CoF3 [C2/c] by hybrid DFT (HSE06) → mean atomic volume 13.0 A^3/atom; vs experiment: CoF3 (R-3c): volume = 12.09 Å³/atom (diffraction)
LiAu3Pb3Bi [P63mc] by DFT (r2SCAN) → mean atomic volume 25.7 A^3/atom
ScNiAl [Cmcm] by DFT (r2SCAN) → mean atomic volume 15.4 A^3/atom
Ti7O9 [C2/m] by DFT (r2SCAN) → mean atomic volume 10.2 A^3/atom